Calculated properties

crystal; space group; method; result; observed
HgSb₄S₈; C2/c; hybrid DFT (HSE06); "theoretical least direct gap 1.85 eV; theoretical band gap with spin-orbit coupling 1.70 eV; theoretical least direct gap with spin-orbit coupling 1.81 eV"; band gap = 1.68 eV (powder, diffuse reflectance absorption edge)
K₂(AsF₆)F₂; C2/m; hybrid DFT (HSE06); theoretical least direct gap 4.36 eV; -